Calculated properties

FeB-type HfSi [Pnma] by DFT-PBEsol → atomic volume 16.7 Å3/atom; vs experiment: volume = 16.97 Å³/atom (diffraction)
hexagonal Ta₄GaSiN₂ [P6̄m2, hexagonal] by PET-OMat-S (machine-learned potential) → lowest zone-centre optic mode frequency (negative when imaginary) 61.63 1/cm
monoclinic Sc₂MnNbO₇ [Cm, monoclinic] by AM05+U (remark: doubtful) → mh* (harmonic average over directions) 2.891 m₀
monoclinic Sn₂HfTe₆ [C2/m, monoclinic] by r2SCAN+rVV10 → E_form -0.39 eV atom⁻¹